YIn3N4 [Pm-3m], C-for-N substitution (next to 6 In), 25% C doping; r2SCAN; DOS within ~0.4 eV of EF: 0.343 states/eV per atom
rock-salt AlAs, neutral antisite As on the Al sublattice, 54-atom simulation cell; PBEsol; DOS within ~0.4 eV of EF: 0.362 states/eV per atom
CoCuGe2 [Pmn21], Pd-for-Co substitution, 25% Pd doping; r2SCAN; DOS within ~0.4 eV of EF: 0.374 states/eV per atom
ordered W0.5Mo0.5Al5 [P312], Zn-for-Al substitution (site 1 of 5), 3.33% Zn doping; PBE; DOS within ~0.4 eV of EF: 0.209 states/eV per atom
WGe2 [Immm], Ta-for-W substitution, +0.8% biaxial strain in the (100) plane, 1/9 doping; PBE; DOS within ~0.4 eV of EF: 0.314 states/eV per atom
PtPdSi2 [P21/m]; r2SCAN; DOS within ~0.4 eV of EF: 0.244 states/eV per atom
D03 Fe3Ni, neutral missing Ni atom, 32-atom simulation cell; rSCAN; DOS within ~0.4 eV of EF: 0.560 states/eV per atom; spin polarization around the Fermi energy: -51.60 %; net spin magnetic moment per cell: 72.65 Bohr magnetons; maximum local spin moment: 2.989 Bohr magnetons
TaNbN [P31m], neutral missing Ta atom, 27-atom simulation cell; r2SCAN; DOS within ~0.4 eV of EF: 0.363 states/eV per atom
Ta2PdSe6 [C2/m], neutral antisite Pd on the Ta sublattice, 27-atom simulation cell; r2SCAN+rVV10; DOS within ~0.4 eV of EF: 0.246 states/eV per atom
Pt3Se4Te2 [P3m1]; rev-vdW-DF2; DOS within ~0.4 eV of EF: 0.306 states/eV per atom
Fe3Ni4 [R3m], Mo-for-Fe substitution (site 2 of 3), 16.7% Mo doping; r2SCAN; DOS within ~0.4 eV of EF: 0.971 states/eV per atom; spin polarization around the Fermi energy: -61.82 %; net spin magnetic moment per cell: 19.62 Bohr magnetons; maximum local spin moment: 2.978 Bohr magnetons
L12 PtNi3 [Pm-3m]; PBE; DOS within ~0.4 eV of EF: 1.517 states/eV per atom; spin polarization around the Fermi energy: -55.03 %; maximum local spin moment: 0.726 Bohr magnetons
C15b Laves phase MgCu4Sn, neutral antisite Mg on the Sn sublattice, 24-atom simulation cell; LDA; DOS within ~0.4 eV of EF: 0.329 states/eV per atom
rock-salt ZrN; WC; DOS within ~0.4 eV of EF: 0.325 states/eV per atom; Hill shear modulus: 161.1 GPa; modulus of elasticity (Hill average): 402.9 GPa; elastic stiffness constant C11: 579.9 GPa; elastic stiffness constant C12: 113.7 GPa; elastic stiffness constant C44: 125.3 GPa [measured: shear modulus 157 GPa (cubic rocksalt), Young's modulus 510 GPa (fcc), C11 471 GPa (295 K, neutron scattering), C12 88 GPa (rock salt), C44 138 GPa (295 K, neutron scattering)]
NbWS2Se2 [P-6m2], N substituting for Se, 25% N; GFN1-xTB (tight binding); DOS within ~0.4 eV of EF: 0.385 states/eV per atom
NaCuAs [P63/mmc], Zr-for-Na substitution, 1-in-8 replacement; PBEsol (remark: doubtful); DOS within ~0.4 eV of EF: 0.421 states/eV per atom
HfZrGe2Si2 [F222]; PW91; DOS within ~0.4 eV of EF: 0.325 states/eV per atom
CsCd4As3 [R-3m], neutral Cd vacancy (4-fold site), 32-atom cell; LDA; DOS within ~0.4 eV of EF: 0.332 states/eV per atom
Ge2SbAuTe5 [P3m1], Al-for-Ge substitution (site 1 of 2), 1-in-8 replacement; optB88-vdW; DOS within ~0.4 eV of EF: 0.492 states/eV per atom
WN [P63mc], neutral missing W atom, 36-atom simulation cell; PBE; DOS within ~0.4 eV of EF: 0.596 states/eV per atom
ordered Na0.5Li0.5Ga4 [C2/m], neutral interstitial Li, 30-atom simulation cell; PBEsol; DOS within ~0.4 eV of EF: 0.222 states/eV per atom
Pt7Au [Fm-3m]; PBEsol; DOS within ~0.4 eV of EF: 1.266 states/eV per atom
Cu2Al3 [P-1]; PBEsol; DOS within ~0.4 eV of EF: 0.321 states/eV per atom
Nb2CS2, Sb-for-S substitution in a sheet, 7.14% Sb doping; PBEsol; DOS within ~0.4 eV of EF: 0.278 states/eV per atom